Q: What does DFT (PBEsol) give for Ni in Im-3m?
A: The crystallographic density Dx is 9.311 g/cm3, the average nearest-neighbor distance is 2.387 Å, the unit-cell parameter a is 2.756 Å and the shortest distance between nickel and a neighbouring atom is 2.387 Å.
When Ni (Fm-3m) is measured, the density is 8.9 g/cm³ (fibre). When Ni (Im-3m) is measured, a = 2.82 Å (film, 3.5 nm, grazing-angle XRD).

Task: estimate the DFT (PBEsol) result for KLaZr2O6 in P4/mmm.
Answer: crystallographic density Dx 5.446 g/cm3, average nearest-neighbor distance 2.217 Å, unit-cell parameter a 4.093 Å, lattice parameter c 8.306 Å and La-site bond length averaged over the 12 nearest neighbours 2.773 Å

Task: estimate the PBE+D3(BJ) result for AgGaSeTe in P3m1.
Answer: crystallographic density Dx 6.033 g/cm3, average nearest-neighbor distance 2.613 Å, unit-cell parameter a 4.177 Å, lattice parameter c 27.99 Å and Ag-site bond length averaged over the 4 nearest neighbours 2.579 Å

Task: estimate the DFT (PBEsol) result for CoFe in Fd-3m.
Answer: crystallographic density Dx 9.016 g/cm3, average nearest-neighbor distance 2.463 Å and unit-cell parameter a 6.967 Å
Measurements on CoFe (phase not stated) find a density of 8.3 g/cm³ (Permendur, nominal 50% Co).

Q: What does DFT (PBEsol) give for Ta3VC2 in P6_3/mmc?
A: The crystallographic density Dx is 13.20 g/cm3, the average nearest-neighbor distance is 2.285 Å, the unit-cell parameter a is 3.073 Å, the lattice parameter c is 19.01 Å and the V-site bond length averaged over the 12 nearest neighbours is 2.943 Å.

Q: What does r2SCAN meta-GGA give for In3BN4 in P3m1?
A: The crystallographic density Dx is 6.423 g/cm3, the average nearest-neighbor distance is 1.933 Å, the unit-cell parameter a is 3.353 Å, the lattice parameter c is 10.92 Å and the B-site bond length averaged over the 4 nearest neighbours is 1.868 Å.

Task: estimate the rVV10 result for WV3Se4Te4 in P3m1.
Answer: crystallographic density Dx 6.763 g/cm3, average nearest-neighbor distance 2.624 Å, unit-cell parameter a 3.496 Å, lattice parameter c 26.97 Å and V-site bond length averaged over the 6 nearest neighbours 2.656 Å

Q: What does DFT (PBE) give for LiPtCu in Imma?
A: The crystallographic density Dx is 9.644 g/cm3, the average nearest-neighbor distance is 2.625 Å, the unit-cell parameter a is 4.865 Å, the unit cell dimension b is 5.313 Å, the lattice parameter c is 7.076 Å and the Pt-site bond length averaged over the 12 nearest neighbours is 2.746 Å.

Q: What does DFT (PBEsol) give for KLaSn2Te6 in P4/mmm?
A: The crystallographic density Dx is 5.408 g/cm3, the average nearest-neighbor distance is 3.108 Å, the unit-cell parameter a is 5.428 Å, the lattice parameter c is 12.31 Å and the Te-site bond length averaged over the 2 nearest neighbours is 3.013 Å.

Task: estimate the DFT (PBEsol) result for LaBiAl2O6 in P4/nbm.
Answer: crystallographic density Dx 7.703 g/cm3, average nearest-neighbor distance 2.013 Å, unit-cell parameter a 5.317 Å and lattice parameter c 7.592 Å

Task: estimate the DFT (PBEsol) result for HfNb6N7 in R-3m.
Answer: crystallographic density Dx 9.327 g/cm3, average nearest-neighbor distance 2.193 Å, unit-cell parameter a 3.109 Å, lattice parameter c 53.22 Å and Hf-site bond length averaged over the 6 nearest neighbours 2.205 Å

Task: estimate the DFT (PBE) result for ZrSb2 in Fddd.
Answer: crystallographic density Dx 7.880 g/cm3, average nearest-neighbor distance 3.103 Å, unit-cell parameter a 5.627 Å, unit cell dimension b 9.392 Å, lattice parameter c 10.68 Å and Sb-site bond length averaged over the 10 nearest neighbours 3.163 Å